{"compound": "SrRhO3", "space_group": "Imma", "method": "r2SCAN+D3(BJ)-ATM", "D(E) averaged from about 0.2 eV below to about 0.2 eV above EF [states/eV per atom]": 0.432, "near-EF spin polarization [%]": -93.69, "maximum spin magnetic moment on a single atom [Bohr magnetons]": 0.552}
{"compound": "cadmium mercury zinc selenide Cd3HgZn2Se6", "space_group": "Cm", "method": "PET-OMAD-S (machine-learned potential)", "formation energy [eV atom⁻¹]": -0.5}
{"compound": "CsRbN3I", "space_group": "P4212", "method": "r2SCAN meta-GGA", "theoretical density [g/cm3]": 3.729, "mean nearest-neighbour (NN) spacing [Å]": 2.300, "a-axis length [Å]": 6.437, "lattice parameter c [Å]": 8.325, "mean separation ⟨d⟩ between rubidium and its 4 closest neighbors [Å]": 3.168, "mean separation ⟨d⟩ between cesium and its 4 closest neighbors [Å]": 3.239}
{"compound": "BAs", "space_group": "R-3m", "method": "r2SCAN+D3(BJ)", "average volume per atom [Å³/atom]": 14, "experimental value": "BAs (F-43m): volume = 13.63 Å³/atom (diffraction)"}
{"compound": "KH3N3C3O3Cl", "space_group": "R3m", "method": "HSE06+BSE", "lowest direct exciton binding energy [eV]": 3.658, "lowest bright exciton energy [eV]": 4.583, "refractive index at 589 nm including excitonic effects": 1.653}
{"compound": "V4CrMo3 intermetallic", "space_group": "Fmmm", "method": "HSE06 hybrid DFT", "formation energy [eV atom⁻¹]": 0.1}
{"compound": "CaMn2Bi2", "space_group": "P21/m", "method": "PBEsol+SOC", "remark": "not the ground state", "magnetic moment per atom [μ_B/atom]": 1.4}
{"compound": "Ti2Ta5Nb", "space_group": "I4/mmm", "method": "DFT (PBEsol)", "D(E) averaged from about 0.2 eV below to about 0.2 eV above EF [states/eV per atom]": 1.606, "G_Hill [GPa]": 55.51, "E_VRH [GPa]": 151.0, "stiffness matrix element C11 [GPa]": 243.6, "stiffness matrix element C12 [GPa]": 143.2, "stiffness matrix element C13 [GPa]": 150.6}
{"compound": "ordered Sc0.5Ga0.5N", "space_group": "C2/m", "system": "keeping the ScInN2 lattice", "method": "rVV10", "theoretical band gap Eg [eV]": 0.9}
{"compound": "calcium gold fluoride CaAu2F8", "space_group": "C2/m", "method": "rVV10", "remark": "doubtful", "average electron effective mass [m₀]": 1.74}
{"compound": "ordered Zn0.75Cd0.25S0.5Se0.5", "space_group": "Cm", "method": "vdW-DF2", "average electron effective mass [m₀]": 0.08}
{"compound": "LiCl3", "space_group": "R-3m", "method": "HSE06 hybrid DFT", "theoretical minimum direct energy gap [eV]": 3.585}